Computed values

We ran rev-vdW-DF2 on rhombohedral CaAl$_2$S$_4$ (R$\bar{3}$m) and found that its volume is 22.2 Å³ per atom.
We ran r2SCAN+rVV10 on Li2Te (Pnma) and found that its volume is 21.2 Å³ per atom. Experimentally, Li2Te (Fm-3m) has a volume of 22.93 Å³/atom (diffraction).
When tetragonal CaV$_2$O$_4$ (I4$_1$/amd) is calculated with hybrid DFT (HSE06), the volume is 12.0 Å³ per atom. In the lab, CaV2O4 (Pnma) shows a volume of 10.54 Å³/atom (diffraction).
When hexagonal V$_2$CrB$_6$ (P6/mmm) (spin-paired calculation) is calculated with DFT (r2SCAN), the volume is 7.6 Å³ per atom.
We ran r2SCAN+rVV10 on monoclinic LiTlBa$_2$Mg$_4$W$_2$O$_8$(PO$_4$)$_4$ (C2) and found that its volume is 12.3 Å³ per atom.
When orthorhombic NaCuHfSe$_3$ (Pnma) is calculated with DFT (r2SCAN), the volume is 22.3 Å³ per atom. Experiment gives it a volume of 22.00 Å³/atom (diffraction).
When tetragonal CdZnGe$_2$N$_4$ (I$\bar{4}$) is calculated with DFT (r2SCAN), the volume is 12.3 Å³ per atom.
We ran DFT (r2SCAN) on tetragonal BaYGe (I4/mmm) and found that its volume is 33.2 Å³ per atom.